Simulation summary

Compound  Symmetry  Case  measured  Method  Remark  Result
Na2ZnGe2Se6  #140  -  -  r²SCANh  -  heat of formation -0.8 eV/atom
CdI2-type SnSe2  -  -  band gap = 1.0 eV (1T layered hexagonal (trigonal), optical absorption)  r²SCAN+rVV10  -  calculated band gap 0.9 eV
Ba2V4Te3O18  #15  -  -  HSE06, corrected for spin-orbit coupling  -  calculated band gap 4.3 eV
A-type Pr2O3  P-3m1  on the r2SCAN structure  -  HISS  4f levels left out  calculated lowest direct bandgap 6.23 eV
rock salt AgCl  #225  -  a = 5.54 Å  DFT-HSE06  -  cell parameter a 5.606 Å
YbAs  #225  -  ordered moment = 0.82 μB (for Yb)  RPBE  -  local spin moment on Yb 0.00 μ_B
LiN3  #12  -  -  PBEsol, at 300 K with vibrations, on the crystal relaxed again in that  -  volume per atom 11 Å³/atom
rutile RuO2  -  -  band gap = 0 eV (rutile, metallic, no gap)  DFT-HSE06  -  calculated band gap 0.6 eV
MoI2  #64  -  -  vdW-DF-cx  -  local spin moment on Mo 0.00 μ_B
BiPS4  #73  -  -  r²SCAN+rVV10  -  cohesive energy 3.45 eV/atom
Ru2VSi  Fm-3m  -  -  RPBE  -  calculated band gap 0.0 eV
LaCuOTe  #129  on the r2SCAN structure  band gap = 2.29 eV (powder, 293 K, diffuse reflectance)  HISS  -  calculated band gap 2.6 eV
Cs2Ba3(P2O7)2  #19  -  -  optB88-vdW  -  calculated lowest direct bandgap 4.90 eV
OsGe2  C2/m  -  -  SCAN  -  cell parameter a 8.942 Å; cell parameter along the b axis 3.093 Å; lattice parameter c 7.650 Å; angle β between lattice vectors a and c 119.13 °
B11 ZrAg  P4/nmm  -  volume = 19.85 Å³/atom (diffraction)  revTPSS  -  volume per atom 20 Å³/atom
cyanospinel K2Zn(CN)4  -  -  formation enthalpy = -100 kJ/mol (298 K)  BLYP  -  heat of formation -0.3 eV/atom
Zr2InC MAX phase  -  -  a = 3.34, c = 14.91 Å (MAX phase)  vdW-DF2  -  cell parameter a 3.438 Å; lattice parameter c 15.336 Å
SrHI3O9  #14  -  -  DFT-r2SCAN  -  cohesive energy 3.31 eV/atom
CsCl-type CsAu  #221  -  a = 4.258 Å (293 K, diffraction)  revPBE+D3  -  cell parameter a 4.283 Å
carlinite (Tl2S)  -  -  a = 12.2, c = 18.17 Å (distorted anti-CdI2 type)  HSEsol  -  cell parameter a 12.086 Å; lattice parameter c 18.349 Å
scheelite-type NaIO4  -  -  -  r²SCAN0  -  ion-clamped dielectric constant 2.73
Ca4PrO(BO3)3  #8  -  volume = 13.05 Å³/atom (296 K, diffraction)  r²SCANh  -  volume per atom 13 Å³/atom
rhombohedral B4C  #166  -  a = 5.631, c = 12.144 Å (rhombohedral)  BLYP  -  cell parameter a 5.676 Å; lattice parameter c 12.169 Å
thio-LISICON Li4GeS4  -  -  a = 14.034, b = 7.755, c = 6.15 Å (diffraction, on the paper's own axes)  LAK  -  cell parameter a 14.085 Å; cell parameter along the b axis 7.775 Å; lattice parameter c 6.255 Å